First-principles data

- HfO4Sn [P21212, #18]: r2SCAN+rVV10 calculated band gap 3.8 eV
- Ge2Hf4N3 [P-3m1, #164]: r²SCAN bulk modulus K 186 GPa
- AlCaLaSiTe2 [R-3m, #166]: r2SCAN+rVV10 density 4.52 g/cm^3, energy of cohesion 4.47 eV/atom
- LiGa2Te4 [R-3m], no spin: r2SCAN+rVV10 ΔEf -0.5 eV/atom
- BaRh4Sc2Sr [P4/mmm, #123]: r²SCAN modulus of rigidity (G) 28 GPa, E 76 GPa
- Be8C3MgN2 [P-3m1, #164]: HSE06 calculated Eg (direct) 4.68 eV
- Ca2WTeO8 [P2/c]: r²SCAN modulus of rigidity (G) 41 GPa, E 108 GPa
- Hg9S11Sr3Te [P1, #1]: r2SCAN+rVV10 calculated band gap 1.6 eV
- BaBiO6TeTl (101) surface [P4/nmm, #129]: r2SCAN+rVV10 surface energy per unit area 0.8 J/m²
- InPO4 [I41/amd]: r²SCAN cell volume per atom 11 Å^3/atom [observed: InPO4 (Cmcm): volume = 11.75 Å³/atom (diffraction)]
- CuAu-ordered In0.5Al0.5As: r2SCAN+rVV10 cell volume per atom 25 Å^3/atom
- KMg2O24Si8V4 [P2, #3]: r²SCAN ΔEf -2.9 eV/atom
- La2Rh [R-3m, #166]: r²SCAN cell volume per atom 32 Å^3/atom
- AcI2O2Sm [Pmma, #51]: DD-r2SCANH (remark: 4f levels left out) calculated band gap 5.7 eV
- CaN7OThY6 [P4/mmm, #123]: r2SCAN+rVV10 cell volume per atom 15 Å^3/atom
- Pb2HfO6 [P42/mnm]: HSE06 calculated Eg (direct) 2.10 eV, calculated band gap including spin-orbit coupling 2.14 eV
- Ba16TiOsW6O40 [P1]: HSE06 calculated Eg (direct) 2.04 eV, calculated band gap including spin-orbit coupling 1.89 eV, density 7.02 g/cm^3, energy relative to competing phases 10 meV atom⁻¹
- spinel Al2CdO4: the study of doping limits (r2SCAN, against HSE06's band edges) lowest Fermi level attainable by p-type doping, referenced to the VBM 2.48 eV, n-type Fermi-level pinning position below the conduction band edge 0.94 eV
- Ba2AgPb2AsTe3 [P-6m2], neutral Ag vacancy: r2SCAN+rVV10 total magnetic moment difference (cell with one vacancy minus perfect cell) 0.00 μ_B
- O6Pb2TiZr [P4mm, #99]: HSE06 calculated Eg (direct) 3.94 eV
- Ta2TeW (001) surface [P4/nmm, #129]: r2SCAN+rVV10 surface energy per unit area 0.3 J/m²
- Cu2CdGeTeSe3 [Cm], (100) surface: r2SCAN+rVV10 (remark: may be polar) surface energy per unit area 0.6 J/m²
- Rb(As4O6)(BF4) [F-43m], (211) surface: r²SCAN (remark: perhaps lowered by a distortion) surface energy per unit area 0.1 J/m²
- Bi10CuLaO28Ta4 [P1, #1]: HSEsol net spin moment 0.0 μB per atom
- CuCd2InS4 [I-42m], neutral Cu vacancy: r²SCAN total magnetic moment difference (cell with one vacancy minus perfect cell) 0.00 μ_B
- BaH6KLiSr [F-43m, #216]: a fit to the RPA's screening (on r2SCAN's bands) screening parameter 1.17 Å⁻¹
- B3Cr5 (211) surface [I4/mcm, #140], spin-unpolarized: r²SCAN surface energy per unit area 3.8 J/m²
- Ba5Bi2Cl2O9 [P63/mmc, #194]: HSE06 calculated Eg (direct) 3.74 eV, calculated band gap including spin-orbit coupling 3.74 eV
- trippkeite (As2CuO4): r2SCAN+U+rVV10 bulk modulus K 47 GPa
- Co2Ta4Se13 [C2/m], (40-3) surface, no spin: r2SCAN+rVV10 work function φ 5.0 eV
- CuGaNi2 (112) surface [I4/mmm, #139], slab: large: r²SCAN meta-GGA (r2SCAN) adsorption energy for *C 2.48 eV, ΔE_ads(CH3) at the r²SCAN level 0.34 eV, r2SCAN adsorption energy of C relative to that of CH3 2.14 eV
- BiS6Sb3 [P21/m, #11]: r2SCAN+rVV10 ΔEf -0.3 eV/atom